{"compound": "CoPd intermetallic", "space_group": "P6̄m2, No. 187", "system": "+0.75% uniaxial strain along [0001]", "method": "DFT-PBEsol", "D(E) averaged from about 0.2 eV below to about 0.2 eV above E_F [states/eV per atom]": 1.030, "mean Fermi speed [10⁵ m/s]": 3.335, "spin polarization near the Fermi level [%]": -73.81, "max. atomic spin moment m_s [μ_B]": 1.926, "strain energy [meV atom⁻¹]": 0.693, "stress along the uniaxial loading direction (positive for tension) [GPa]": 2.276, "measured": "unstrained CoPd (phase not stated): ordered moment = 1.97 μB (for Co, neutron diffraction)"}
{"compound": "B1 tantalum carbide", "method": "DFT-r2SCAN", "mean atomic volume [Å³ per atom]": 11.1, "measured": "volume = 11.04 Å³/atom (diffraction)"}